First-principles data

formula  space group  method  result  experimental value
BaPd4Ge4  P4/mbm, No. 127  r2SCAN meta-GGA  heat of formation -0.53 eV/atom  -
Na4O(O2)  C2/m, No. 12  DFT (PBE)  bulk modulus B0 44 GPa  -
LaHTe  P63/mmc  DFT (PBE)  heat of formation -1.26 eV/atom  -
PdPb5Bi4  I-4, No. 82  DFT (PBE)  magnetic moment per atom 0.00 Bohr magnetons per atom  -
CoNiAl6  Pmc21, No. 26  r2SCAN meta-GGA  ρ_calc 4.08 g/cm^3; ΔE vs. competing phases 18 meV/atom; cohesive energy per atom 4.24 eV/atom; Fermi-level density of states 0.36 per eV per atom  -
La3HfBi5  P63/mcm, No. 193  r²SCAN+rVV10  volume per atom 30.1 Å^3/atom  volume = 29.77 Å³/atom (293 K, diffraction)
Li7Pt2  P-3m1, No. 164  r2SCAN meta-GGA  volume per atom 14.1 Å^3/atom  -
HfSeS  Pnma, No. 62  DFT (PBE)  heat of formation -1.46 eV/atom  -